crystal & symmetry & case & theory & remark & highest phonon wavenumber at q = 0 (without LO–TO splitting) [1/cm] & observed \\
\hline
RbVCrO6 & Imma & - & PET-OMat-S (machine-learned potential) & without LO-TO splitting & 782 & - \\
Ru$_{4}$N & Pm$\bar{3}$m & - & PET-OMat-S (machine-learned potential) & without LO-TO splitting & 358 & - \\
Ga3AlN4 & P3m1 & - & DFT-r2SCAN & without LO-TO splitting & 779 & - \\
In4As3P & P-43m & - & DFT-PBE & doubtful; without LO-TO splitting & 276 & - \\
ordered In$_{2}$S$_{2.5}$Se$_{0.5}$ & C2 & - & DFT (LDA) & without LO-TO splitting & 337 & - \\
cubic perovskite SrTiO$_{3}$ & - & uniaxial [001] strain of -1% & AM05 & without LO-TO splitting & 549 & unstrained SrTiO3 (cubic perovskite, Pm-3m): highest zone-centre phonon = 546.1 cm⁻¹ (single crystal, 300 K, FTIR reflectivity) \\
Ga$_{2}$BAs$_{3}$ & Imm2 & -3% biaxial (010) strain at constant perpendicular cell length & DFT-PBE & without LO-TO splitting & 618 & - \\
Ta$_{2}$O$_{5}$ & Cmmm & biaxial ε$_{∥}$ = +0.75%, (001) plane & DFT-r2SCAN & without LO-TO splitting & 826 & - \\
PbSrHfTiO6 & F-43m & - & DFT-PBE & without LO-TO splitting & 812 & - \\
ordered Hg$_{0.5}$Zn$_{0.5}$S & P3m1 & - & SevenNet-l3i5 (machine-learned potential) & without LO-TO splitting & 310 & - \\
LaAu & Cmcm & - & DFT-PBEsol & without LO-TO splitting & 123 & - \\
PbAlS$_{2}$F & P4/mmm & +6.75% [001]/[100] shear strain & DFT-PBEsol & without LO-TO splitting & 463 & - \\
YBaCuMnO$_{5}$ & P4mm & - & CHGNet 0.3.0 (machine-learned potential) & without LO-TO splitting & 453 & - \\
In$_{2}$SbCl & Pmn2$_{1}$ & uniaxial [010] strain of -1% & PET-OMat-S (machine-learned potential) & without LO-TO splitting & 201 & - \\
zinc-blende CdTe & F-43m & - & DFT-PBE & doubtful: the differences between the cells may be largely numerical noise or rounding; without LO-TO splitting & 146 & highest zone-centre phonon = 141 cm⁻¹ (Raman scattering) \\
HfGeO$_{4}$ & Pmmn & - & MACE-MPA-0 (machine-learned potential) & doubtful: it relaxed to a cell whose proportions differ from the given one's by over 8%; without LO-TO splitting & 726 & - \\
CsAu & Pm$\bar{3}$m & - & DFT (LDA) & without LO-TO splitting & 68 & - \\
NbCoPb & F$\bar{4}$3m & biaxial ε$_{∥}$ = +3%, (110) plane & PET-OMAD-S (machine-learned potential) & without LO-TO splitting & 233 & - \\
rock-salt InTe & - & biaxial ε$_{∥}$ = -3.6%, (001) plane & DFT-r2SCAN & without LO-TO splitting & 122 & - \\
CuBiTeCl2 & Cmcm & - & MACE-MPA-0+D3(BJ) (machine-learned potential) & without LO-TO splitting & 287 & - \\
BaSrHfTiO$_{6}$ & F$\bar{4}$3m & biaxial ε$_{∥}$ = -0.75%, (001) plane & DFT-PBEsol & without LO-TO splitting & 835 & - \\
Pb3C2Ge & P3m1 & - & PET-OMat-S (machine-learned potential) & without LO-TO splitting & 440 & - \\
Mo$_{5}$Ag$_{2}$ & Fmmm & - & PET-OMat-S (machine-learned potential) & without LO-TO splitting & 244 & - \\
Pb$_{2}$TiMnO$_{6}$ & P4/mmm & - & PET-OMat-S (machine-learned potential) & without LO-TO splitting & 625 & - \\
WMoS$_{2}$Se$_{2}$ & P$\bar{6}$m2 & biaxial ε$_{∥}$ = -0.5%, (0001) plane & PBE+D3(BJ) & without LO-TO splitting & 427 & - \\
GeBiSbTe4 & - & sheet, +2% biaxial strain in its plane & DFT-PBE & without LO-TO splitting & 167 & - \\
Sr2GeTiO6 & P-3m1 & - & DFT-PBEsol & without LO-TO splitting & 674 & - \\
B$_{2}$NP & R3m & biaxial ε$_{∥}$ = +1%, (0001) plane & DFT-PBE & without LO-TO splitting & 964 & - \\
NaNbCl$_{6}$ & - & two-dimensional structure, under an in-plane biaxial strain of +3% & DFT-PBEsol & without LO-TO splitting & 407 & - \\
NaPb$_{2}$S$_{6}$I & Fm$\bar{3}$m & - & SevenNet-0 (machine-learned potential) & without LO-TO splitting & 357 & - \\
tetragonal KNbO$_{3}$ & - & uniaxial [110] strain of -1.5% & DFT-PBEsol & without LO-TO splitting & 595 & unstrained KNbO3 (orthorhombic perovskite, Amm2): highest zone-centre phonon = 602 cm⁻¹ (ceramic, 300 K, Raman scattering) \\
NaAgSe & P4/nmm & biaxial ε$_{∥}$ = -0.75%, (001) plane & DFT (LDA) & without LO-TO splitting & 179 & - \\